According to LDA, RhCu2Al4 (Cmmm, No. 65) has an atomic volume of 13.9 A^3/atom.
At the GFN1-xTB (tight binding) level, CuBr2 (C2/m, No. 12) (remark: doubtful: it relaxed to a cell whose proportions differ from the given one's by over 8%) shows an atomic volume of 24.1 A^3/atom. Measurements on CuBr2 (C2/m) find a volume of 25.58 Å³/atom (293 K, diffraction).
According to PBEsol, BaIr2Ga5 (Immm, No. 71) has an atomic volume of 19.3 A^3/atom.
At the PET-OMAD-S (machine-learned potential) level, Mn2Hf3Si4 (C2/m, No. 12) (+2.25% biaxial strain in the (001) plane) shows an atomic volume of 15.4 A^3/atom.